DFT results

crystal  symmetry  case  theory  volume [Å³ per atom]  lab value
RbBaTeF  P4/nmm  -  DFT (r2SCAN)  32.5  -
In₂Ga₄AlSb₇  R3m  (11-20)-plane biaxial strain: +3%  PET-MAD-S 1.6 (machine-learned potential)  32.0  -
V₂CSb  P6₃/mmc  -  AM05  13.3  -
C10H2Br2O2S2  C2/c  -  r2SCAN+D3(BJ)  14.5  volume = 14.72 Å³/atom (100 K, diffraction)
Co2PtGa3  P4/mmm  -  DFT (r2SCAN)  12.6  -
SrCaMgGa₇  P-4m2  -  PET-OMat-S (machine-learned potential)  21.7  -
BaZr4O9  Pmmn  -  DFT (r2SCAN)  15.5  -
L12 Pt3Ag  Pm-3m  -  DFT (r2SCAN)  15.7  volume = 14.83 Å³/atom (diffraction)